Zr5CuBi3 (P63/mcm): theory against experiment

Volume: calculated: DFT-PBEsol 21.25 Å³/atom; r²SCAN+rVV10 21.65 Å³/atom; DFT-r2SCAN 21.9 Å³/atom | expt.: 22.81 Å³/atom (293 K, diffraction)